DFT results

| compound | symmetry | experiment | theory | volume [Å³ per atom] |
|---|---|---|---|---|
| monoclinic zinc tungsten oxide | P2/c, no. 13 | volume = 11.03 Å³/atom (diffraction) | DFT-HSE06 | 11.1 |
| LiGdF4 | I41/a | - | DFT-r2SCAN | 12.4 |
| monoclinic K2CuGa3Se6 | C2/c, no. 15 | volume = 26.18 Å³/atom (293 K, diffraction) | DFT-PBE | 27.4 |
| ilmenite iron titanium trioxide | R-3, no. 148 | volume = 10.53 Å³/atom (diffraction) | revTPSS | 10.3 |